{"formula": "ScCu4Cd", "sg": "F-43m", "case": "+1.2% biaxial strain in the (110) plane", "xc": "DFT-r2SCAN", "remark": "without LO-TO splitting", "highest optical phonon frequency at Γ [cm⁻¹]": 295}
{"formula": "AlIn3PSb3", "sg": "R3m, no. 160", "case": "lattice parameters set to Ga3AlPSb3 values", "xc": "MACE-MPA-0 (machine-learned potential)", "remark": "without LO-TO splitting", "highest optical phonon frequency at Γ [cm⁻¹]": 448}
{"formula": "MnNi2Ga", "sg": "P4/mmm", "xc": "SevenNet-0 (machine-learned potential)", "remark": "doubtful: it relaxed to a cell whose proportions differ from the given one's by over 8%; without LO-TO splitting", "highest optical phonon frequency at Γ [cm⁻¹]": 223}
{"formula": "ICl3", "sg": "P-1", "case": "at 4 GPa", "xc": "r2SCAN+D3(BJ)", "remark": "without LO-TO splitting", "highest optical phonon frequency at Γ [cm⁻¹]": 359}
{"formula": "LiTlCl2", "sg": "Cmcm", "xc": "DFT-HSE06", "remark": "without LO-TO splitting", "highest optical phonon frequency at Γ [cm⁻¹]": 357}
{"formula": "TaNi2B4", "sg": "Immm", "xc": "DFT-PBEsol", "remark": "without LO-TO splitting", "highest optical phonon frequency at Γ [cm⁻¹]": 845}
{"formula": "Pt3Ni", "sg": "Pmmm, no. 47", "xc": "EAM (force field)", "remark": "without LO-TO splitting", "highest optical phonon frequency at Γ [cm⁻¹]": 214}
{"formula": "Ga2ZnSe4", "sg": "P-42m, no. 111", "lab value": "Ga2ZnSe4 (alloy, I-42m): highest zone-centre phonon = 265.3 cm⁻¹ (Raman)", "xc": "DFT-HSE06", "remark": "without LO-TO splitting", "highest optical phonon frequency at Γ [cm⁻¹]": 274}
{"formula": "CuRu3Ti4", "sg": "Pmmm, no. 47", "case": "lattice parameters set to Ti4Co3Cu values", "xc": "PET-OMat-S (machine-learned potential)", "remark": "without LO-TO splitting", "highest optical phonon frequency at Γ [cm⁻¹]": 330}
{"formula": "Al2InP2As", "sg": "P3m1, no. 156", "case": "(10-10) in-plane biaxial strain of +4.5%", "xc": "DFT-r2SCAN", "remark": "without LO-TO splitting", "highest optical phonon frequency at Γ [cm⁻¹]": 395}
{"formula": "SnGeO4", "sg": "Pmmm", "xc": "DFT-r2SCAN", "remark": "without LO-TO splitting", "highest optical phonon frequency at Γ [cm⁻¹]": 864}
{"formula": "orthorhombic SiS2", "sg": "Ibam", "case": "+3% uniaxial strain along [100], other dimensions held", "lab value": "unstrained SiS2 (bulk chain structure of edge-sharing tetrahedra, Ibam): highest zone-centre phonon = 630 cm⁻¹ (Raman)", "xc": "HSE06+D3", "remark": "without LO-TO splitting", "highest optical phonon frequency at Γ [cm⁻¹]": 637}
{"formula": "cubic perovskite TaKO3", "lab value": "highest zone-centre phonon = 838 cm⁻¹ (cubic perovskite, 232 K, infrared reflectance)", "xc": "DFT-PBEsol", "remark": "without LO-TO splitting", "highest optical phonon frequency at Γ [cm⁻¹]": 533}
{"formula": "RhIr2Ta3Zr6", "sg": "Cmmm, no. 65", "case": "(100) in-plane biaxial strain of +0.75%", "xc": "PET-OMAD-S (machine-learned potential)", "remark": "without LO-TO splitting", "highest optical phonon frequency at Γ [cm⁻¹]": 206}
{"formula": "SnAg2MgSe4", "sg": "I-42m, no. 121", "case": "(100) in-plane biaxial strain of +0.5%", "xc": "DFT-r2SCAN", "remark": "without LO-TO splitting", "highest optical phonon frequency at Γ [cm⁻¹]": 280}
{"formula": "In2PbS2Te2", "sg": "R3m, no. 160", "xc": "r2SCAN+rVV10", "remark": "without LO-TO splitting", "highest optical phonon frequency at Γ [cm⁻¹]": 231}
{"formula": "SnTaBa2O6", "sg": "P4/mmm, no. 123", "case": "[110] axis strained by +1.5%, remaining dimensions unchanged", "xc": "MACE-MPA-0 (machine-learned potential)", "remark": "without LO-TO splitting", "highest optical phonon frequency at Γ [cm⁻¹]": 573}
{"formula": "Al4NP2As", "sg": "P-4m2", "xc": "DFT (LDA)", "remark": "without LO-TO splitting", "highest optical phonon frequency at Γ [cm⁻¹]": 523}
{"formula": "Na2ThBr6", "sg": "P-31m", "xc": "BEEF-vdW", "remark": "without LO-TO splitting", "highest optical phonon frequency at Γ [cm⁻¹]": 226}
{"formula": "hcp Au", "sg": "P63/mmc", "case": "-1% uniaxial strain along [11-20]", "xc": "SevenNet-0 (machine-learned potential)", "remark": "without LO-TO splitting", "highest optical phonon frequency at Γ [cm⁻¹]": 108}
{"formula": "Al2PAsO8", "sg": "Cmmm", "xc": "DFT-PBEsol", "remark": "without LO-TO splitting", "highest optical phonon frequency at Γ [cm⁻¹]": 864}
{"formula": "Rh2LaSi2N", "sg": "I4/mmm, no. 139", "case": "(100) in-plane biaxial strain of +4.5%", "xc": "DFT-PBEsol", "remark": "without LO-TO splitting", "highest optical phonon frequency at Γ [cm⁻¹]": 812}
{"formula": "In3GaAs2Bi2", "sg": "Pmm2, no. 25", "xc": "PET-OMAD-S (machine-learned potential)", "remark": "without LO-TO splitting", "highest optical phonon frequency at Γ [cm⁻¹]": 205}
{"formula": "AlGa3PSb3", "sg": "Cm, no. 8", "xc": "PET-OMat-S (machine-learned potential)", "remark": "without LO-TO splitting", "highest optical phonon frequency at Γ [cm⁻¹]": 373}
{"formula": "KHgInBr6", "sg": "P312", "xc": "DFT-r2SCAN", "remark": "without LO-TO splitting", "highest optical phonon frequency at Γ [cm⁻¹]": 179}
{"formula": "WGa2", "sg": "Cmcm", "xc": "DFT-HSE06", "remark": "without LO-TO splitting", "highest optical phonon frequency at Γ [cm⁻¹]": 280}
{"formula": "In2CdO4", "sg": "P-42m, no. 111", "xc": "B3LYP", "remark": "without LO-TO splitting", "highest optical phonon frequency at Γ [cm⁻¹]": 607}
{"formula": "Al3In2P4Sb", "sg": "R3m, no. 160", "case": "(11-20) in-plane biaxial strain of +1%", "xc": "DFT-HSE06", "remark": "without LO-TO splitting", "highest optical phonon frequency at Γ [cm⁻¹]": 444}
{"formula": "4Hb-TaS2", "case": "(11-20) in-plane biaxial strain of -0.75%", "lab value": "unstrained TaS2 (2H, P63/mmc): highest zone-centre phonon = 400 cm⁻¹ (Raman spectroscopy)", "xc": "r2SCAN+D3(BJ)", "remark": "without LO-TO splitting", "highest optical phonon frequency at Γ [cm⁻¹]": 402}
{"formula": "zincblende MgTe", "lab value": "MgTe (phase not stated): zone-centre TO phonon = 235 cm⁻¹ (300 K, Raman spectroscopy)", "xc": "SOGGA11", "remark": "without LO-TO splitting", "highest optical phonon frequency at Γ [cm⁻¹]": 224}
{"formula": "Ti5Mg", "sg": "P-6m2, no. 187", "case": "under 5 GPa", "xc": "EAM (force field)", "remark": "without LO-TO splitting", "highest optical phonon frequency at Γ [cm⁻¹]": 331}
{"formula": "CdBaSe2", "sg": "P63/mmc, no. 194", "xc": "DFT-r2SCAN", "remark": "without LO-TO splitting", "highest optical phonon frequency at Γ [cm⁻¹]": 181}